LaScAs (P4/nmm) was studied in vdW-DF3-opt2, where its atomic volume equals 24.2 Å^3/atom.
BaMnO2 (Cmcm) was studied in PBEsol, where its net magnetization equals 0.90 μB per atom.
Within r²SCAN, Li2CrOBr5 (Cm) is found to have an E_form of -1.31 eV atom⁻¹.
Within r2SCAN+SOC, ZrMo2C (Cmmm) is found to have a DOS near E_F (about ±0.2 eV) of 0.741 states/eV per atom and an average v_F of 3.337 10⁵ m/s.
CdInPS (R3m) (+2.4% axial strain in the [0001] direction) was studied in TASK, where its computed bandgap energy equals 1.84 eV.
Within PET-OMat-S (machine-learned potential), PtNi5 (P-6m2) (+1.5% biaxial strain in (0001), no Poisson relaxation) (remark: without LO-TO splitting) is found to have a highest phonon wavenumber at q = 0 (without LO–TO splitting) of 267 1/cm.
Within optB88-vdW, MgZrCo (Cmcm) (P = 9 GPa) is found to have a DOS near E_F (about ±0.2 eV) of 0.689 states/eV per atom.
AgBiS2 (silver bismuth sulfide) (P-4m2) (in the unit cell of AgInS2) was studied in HSE06, where its computed minimum vertical band gap equals 0.826 eV.
Sb3AlNAs3 (Cm) (+3% biaxial strain in the (001) plane) was studied in LDA, where its atomic volume equals 24.5 Å^3/atom.
In experiments on MgWO4 (P2/c), the volume is 10.98 Å³/atom (diffraction). MgWO4 (magnesium tungstate) (I4_1/a) was studied in HSE06, where its atomic volume equals 11.0 Å^3/atom.
Within PBEsol, KNa2Au3SbAs (R3m) is found to have a bulk elastic modulus of 32 GPa.
NiAs-type PtSn (P6_3/mmc) (+1.5% isotropic strain within the (0001) plane) was studied in LDA, where its DOS near E_F (about ±0.2 eV) equals 0.387 states/eV per atom and its average v_F equals 9.449 10⁵ m/s.
LaYSiSe (R3m) (in the unit cell of LaYGeSe) was studied in WC, where its computed bandgap energy equals 0.00 eV.
Li5NBr2 (Immm) (P = 4 GPa) was studied in PBEsol, where its atomic volume equals 15.0 Å^3/atom.
PdRu7Si4 (I-42m) (in the unit cell of PdPt7Si4) was studied in r²SCAN, where its DOS near E_F (about ±0.4 eV) equals 1.133 states/eV per atom.
Within AM05, Sc2ZrN3 (Immm) ([010] axis strained by -1.5%, remaining dimensions unchanged) is found to have a computed bandgap energy of 0.00 eV.
Within r²SCAN, BaSrBi2S5 (Cm) is found to have a mean high-frequency relative permittivity of 8.310 and a zero-frequency electronic refractive index (directional average) of 2.883.
InSiCN (P3m1) was studied in PBEsol, where its lowest q = 0 optical phonon frequency ν_opt (minus sign if imaginary) equals 155.0 1/cm, its mean high-frequency relative permittivity equals 7.310, its mean linear expansion coefficient α at 300 K equals 3.378 ppm/K, its linear thermal expansion coefficient perpendicular to the c axis at 300 K equals 3.723 ppm/K, its CTE ∥ c at 300 K equals 2.690 ppm/K and its Grüneisen coefficient at a temperature of 300 K equals 0.782.
Within HSE06, Y3ScO6 (R-3) (-2% axial strain in the [11-20] direction) is found to have a computed minimum vertical band gap of 6.176 eV.
Within HSE12, Au6BSn2 (Fm-3m) (remark: without LO-TO splitting) is found to have a highest phonon wavenumber at q = 0 (without LO–TO splitting) of 414 1/cm.
YPtAuAg (I-4m2) (+1% axial strain in the [001] direction) was studied in PBEsol, where its lowest q = 0 optical phonon frequency ν_opt (minus sign if imaginary) equals 92.76 1/cm.
Within MACE-MPA-0 (machine-learned potential), VMnIn (I4mm) is found to have a shear modulus (VRH average) of 52.41 GPa, a VRH-averaged elastic modulus E of 135.0 GPa, an elastic stiffness constant C11 of 173.1 GPa, an elastic stiffness constant C12 of 76.75 GPa, an elastic stiffness constant C13 of 84.47 GPa and an elastic stiffness constant C33 of 127.5 GPa.
Within HSE06, PbCdSe2 (Pmc21) is found to have a computed minimum vertical band gap of 2.418 eV and a hole eff. mass (directional harmonic avg.) of 0.586 m₀.
Within HSE06, double perovskite Ba2CdWO6 (Fm-3m) is found to have an atomic volume of 14.6 Å^3/atom.